SnSSe in Cc, -1.6% uniaxial strain along [010] | r2SCAN | a: 8.419 Å | b lattice parameter: 8.395 Å | c-axis length: 6.583 Å | crystal density: 4.178 g/cm³ | average nearest-neighbor distance: 2.458 Å | d_min(Se–first shell): 2.539 Å
W3NbS3Se5 in #8, under uniaxial strain of -1.5% in the [001] direction | PBE+D3(BJ) | a: 25.61 Å | b lattice parameter: 3.278 Å | c-axis length: 5.571 Å | crystal density: 8.245 g/cm³ | average nearest-neighbor distance: 2.463 Å | d_min(S–first shell): 2.401 Å
KYAg10 in P6/mmm, +1.6% uniaxial strain along [1-100] | PBEsol | a: 5.585 Å | c-axis length: 9.130 Å | crystal density: 8.217 g/cm³ | average nearest-neighbor distance: 2.838 Å | d_min(K–first shell): 3.192 Å | first-shell K bond distance (max.): 3.622 Å
petedunnite (ZnCaSi2O6) | r2SCAN | a: 9.814 Å | b lattice parameter: 8.950 Å | c-axis length: 5.256 Å | crystal density: 3.854 g/cm³ | average nearest-neighbor distance: 1.730 Å | interaxial angle β in the conventional cell: 105.9 ° [experiment: a = 9.796, b = 8.978, c = 5.251 Å (X-ray diffraction, on the paper's own axes)]
Pb2TiSnO6 in Pmm2, at 4 GPa | PBEsol | a: 3.970 Å | b lattice parameter: 7.882 Å | c-axis length: 4.075 Å | crystal density: 8.816 g/cm³ | average nearest-neighbor distance: 2.039 Å | d_min(Sn–first shell): 1.985 Å
FeMnV2 in #123 | PBE | a: 2.879 Å | c-axis length: 5.718 Å | crystal density: 7.454 g/cm³ | average nearest-neighbor distance: 2.484 Å
rhombohedral Sb in R-3m | PBEsol | a: 4.313 Å | c-axis length: 11.03 Å | crystal density: 6.826 g/cm³ | average nearest-neighbor distance: 2.920 Å | d_min(Sb–first shell): 2.920 Å | first-shell Sb bond distance (max.): 3.291 Å [experiment: a = 4.337, c = 11.105 Å (diffraction), density 6.7 g/cm³ (rhombohedral, 293 K)]
SnGeSb4Te8, two-dimensional crystal, uniaxial strain of -1% parallel to the shortest primitive vector | PBE | a: 4.279 Å | b lattice parameter: 7.525 Å | average nearest-neighbor distance: 3.018 Å | out-of-plane distance between the outermost atoms: 11.06 Å | d_min(Sb–first shell): 2.992 Å | first-shell Sb bond distance (max.): 3.247 Å
Sn4Fe4Ta5 in #87 | PBE | a: 10.41 Å | c-axis length: 4.303 Å
WZrO2 in #174, pressure: 8 GPa | PBE | a: 4.888 Å | c-axis length: 6.779 Å | crystal density: 10.90 g/cm³ | average nearest-neighbor distance: 2.150 Å | d_min(W–first shell): 2.206 Å | first-shell W bond distance (max.): 2.251 Å
Ti2HfBa3O9 in #38 | r2SCAN | a: 4.069 Å | b lattice parameter: 17.18 Å | c-axis length: 5.729 Å | crystal density: 6.885 g/cm³ | average nearest-neighbor distance: 2.146 Å
ordered HgTe0.5S0.5 in #166 | PBEsol | a: 4.030 Å | c-axis length: 20.28 Å | crystal density: 9.795 g/cm³ | average nearest-neighbor distance: 2.830 Å
NbTi2N3 in #164, under uniaxial strain of -1.5% in the [0001] direction | PBE | a: 3.048 Å | c-axis length: 7.411 Å | crystal density: 6.426 g/cm³ | average nearest-neighbor distance: 2.133 Å | d_min(Ti–first shell): 2.115 Å | first-shell Ti bond distance (max.): 2.137 Å
SnZr2HfO8 in #38, (010)-plane biaxial strain: +1% | PBE | a: 3.625 Å | b lattice parameter: 7.207 Å | c-axis length: 10.79 Å | crystal density: 7.160 g/cm³ | average nearest-neighbor distance: 2.055 Å | d_min(Sn–first shell): 2.044 Å
ordered SnS0.25Se0.75 in #6, under uniaxial strain of +2% in the [001] direction | rev-vdW-DF2 | a: 4.415 Å | b lattice parameter: 4.154 Å | c-axis length: 11.82 Å | crystal density: 5.699 g/cm³ | average nearest-neighbor distance: 2.744 Å | d_min(Sn–first shell): 2.642 Å
TlCrW2O8 in P-3m1 | PBE+U | a: 5.798 Å | c-axis length: 7.634 Å